Calculated properties

Task: estimate the DFT (PBEsol) result for mullite-type Al4Bi2O9 (+2% biaxial strain parallel to (001)).
Answer: volume 12 Å³/atom
As measured, unstrained Al4Bi2O9 (Pbam) has a volume of 11.91 Å³/atom (300 K, diffraction).

Task: estimate the Stillinger-Weber (force field) result for ordered ZnSe0.5Te0.5 (P-4m2, #115) (-1% [110] uniaxial strain).
Answer: volume 26 Å³/atom

Q: What does DFT (PBE) give for ordered Cd0.5Zn0.5S (P-4m2, #115)?
A: The volume is 23 Å³/atom.

Q: What does MACE-MPA-0 (machine-learned potential) give for Al4P2BiSb (Pmm2) (+2.4% uniaxial strain along [010])?
A: The volume is 26 Å³/atom.

Task: estimate the DFT (PBE) result for B2MgO6Ti (R-3, #148).
Answer: volume 10 Å³/atom

Q: What does MACE-MPA-0 (machine-learned potential) give for InGaN2 (P3m1) (+4.5% biaxial strain in the (0001) plane)?
A: The volume is 15 Å³/atom.

Q: What does DFT (PBE) give for Ag2CuSn (P21/m, #11) (+1% [001] uniaxial strain)?
A: The volume is 18 Å³/atom.

Q: What does DFT (PBEsol) give for CoLa2O10Ti3 (I-4m2, #119)?
A: The volume is 12 Å³/atom.

Q: What does PET-OMat-S (machine-learned potential) give for ordered RuGe0.25Si0.75 (R3, #146)?
A: The volume is 14 Å³/atom.

Q: What does DFT (PBE) give for Au3Fe3O8 (R32, #155) (-1% biaxial strain parallel to (0001))?
A: The volume is 12 Å³/atom.

Task: estimate the PBE+D3(BJ) result for MoSe2Te2W (P3m1, #156) (-2.4% [1-100] uniaxial strain).
Answer: volume 22 Å³/atom

Q: What does TPSS give for rock-salt lanthanum antimonide (under 0.5 GPa)?
A: The volume is 35 Å³/atom.
When LaSb (Fm-3m) at ambient pressure is measured, the volume is 34.35 Å³/atom (diffraction).